{"compound": "hexagonal HfNiP (hafnium nickel phosphide)", "space_group": "P6₃/mmc, hexagonal", "method": "PET-OMat-S (machine-learned potential)", "cell volume per atom [Å³/atom]": 14.5}
{"compound": "tetragonal NbGe₂ (niobium digermanide)", "space_group": "I4/mmm, tetragonal", "method": "RPA@r2SCAN", "enthalpy of formation [eV per atom]": -0.28, "observed": "NbGe2 (P6222): formation enthalpy -20.8 kcal/mol (298 K)"}
{"compound": "orthorhombic ordered Mg₀.₂₅Cd₀.₇₅Te", "space_group": "Pmm2, orthorhombic", "system": "+3.6% [001]/[010] shear strain", "method": "HSE06 hybrid DFT", "computed smallest valence-to-conduction band gap at the same k-point [eV]": 1.813, "strain-induced change in total energy [meV atom⁻¹]": 2.809, "tangential stress [GPa]": 0.714}
{"compound": "WC-type ruthenium monoboride", "method": "r2SCAN meta-GGA", "lattice constant a [Å]": 2.857, "c lattice constant [Å]": 2.845, "mass per unit volume [g/cm^3]": 9.242, "average distance from each atom to its closest neighbor [Å]": 2.178, "observed": "a = 2.851, c = 2.855 Å (experimental value quoted from the source's ref. 10)"}
{"compound": "cubic CoGaSn intermetallic", "space_group": "F4̄3m, cubic", "method": "PET-OMAD-S (machine-learned potential)", "remark": "without LO-TO splitting", "top zone-centre optical mode [cm⁻¹]": 210}
{"compound": "Ga2AlPSb2", "space_group": "Imm2", "method": "PET-OMAD-S (machine-learned potential)", "enthalpy of formation [eV per atom]": -0.19}
{"compound": "tetragonal Al₅P₂AsSb₂", "space_group": "I4̄m2, tetragonal", "method": "PET-MAD-S 1.6 (machine-learned potential)", "remark": "without LO-TO splitting", "top zone-centre optical mode [cm⁻¹]": 429}
{"compound": "cubic GeSi₂N₄", "space_group": "Fd3̄m, cubic", "system": "external pressure of 7.5 GPa", "method": "HSE06 hybrid DFT", "computed band-gap energy [eV]": 4.93}
{"compound": "orthorhombic ordered W₀.₅Mo₀.₅O₂", "space_group": "Cmmm, orthorhombic", "method": "HSE06 hybrid DFT", "remark": "doubtful: it includes the strain energy of another functional's geometry", "enthalpy of formation [eV per atom]": -1.79}
{"compound": "rock-salt ScSe", "space_group": "Fm-3m", "system": "+1.5% biaxial strain in the (110) plane", "method": "HSE06 hybrid DFT", "computed band-gap energy [eV]": 0.00}
{"compound": "monoclinic LuFCl₂", "space_group": "C2/c, monoclinic", "method": "HSE06 hybrid DFT", "remark": "doubtful", "direction-averaged hole mass mh (harmonic mean) [m_e]": 1.372}
{"compound": "hexagonal NaSnAs (sodium tin arsenide)", "space_group": "P6₃mc, hexagonal", "method": "PET-MAD-S 1.6+D3(BJ) (machine-learned potential)", "lowest zone-center optical phonon frequency (negative if imaginary) [cm⁻¹]": 44.03}
{"compound": "trigonal In₄P₂NSb", "space_group": "P3m1, trigonal", "method": "optB88-vdW", "electronic DOS in a window of about ±0.2 eV centered on the Fermi energy [states/eV per atom]": 0.112}
{"compound": "hexagonal RbYTe₂ (rubidium yttrium telluride)", "space_group": "P6₃/mmc, hexagonal", "method": "HSE06+BSE", "ground-state direct-exciton binding energy [eV]": 0.372}
{"compound": "B1 chromium monocarbide", "method": "r2SCAN+SOC", "net magnetization [Bohr magnetons per atom]": 0.94}
{"compound": "rhombohedral SnGe₃Se₂Te₂", "space_group": "R3m, rhombohedral", "method": "HSE06 hybrid DFT", "computed smallest valence-to-conduction band gap at the same k-point [eV]": 0.742, "direction-averaged hole mass mh (harmonic mean) [m_e]": 0.184}